Simulation summary

[r2SCAN] Pd3PtCu4 intermetallic in Im-3m, no. 229: lattice constant a = 5.964 Å, density = 12.03 g/cm³, mean distance to the nearest neighbour = 2.582 Å
[r2SCAN+rVV10] C10H24N2NiO6 in C2: lattice constant a = 9.603 Å, lattice constant c = 12.78 Å, density = 1.486 g/cm³, mean distance to the nearest neighbour = 1.113 Å, β of the conventional cell = 110.7 °, shortest distance from Ni to its first shell of neighbours = 2.051 Å [experimental value: a = 9.85, b = 6.428, c = 13.097 Å (single crystal, 150 K, single-crystal X-ray diffraction, on the paper's own axes)]
[HSE06] kesterite-type Cu2ZnSnS4: lattice constant a = 5.447 Å, lattice constant c = 10.87 Å, density = 4.526 g/cm³, mean distance to the nearest neighbour = 2.343 Å, shortest distance from Sn to its first shell of neighbours = 2.416 Å, longest distance from Sn to its first shell of neighbours = 2.416 Å [experimental value: a = 5.436, c = 10.835 Å (powder XRD), density = 4.6 g/cm³ (tetragonal)]
[HSE06] Cd3BeS2Te2 in Pm, no. 6: lattice constant a = 7.294 Å, lattice constant b = 4.228 Å, lattice constant c = 7.439 Å, density = 5.135 g/cm³, mean distance to the nearest neighbour = 2.415 Å, β of the conventional cell = 110.3 °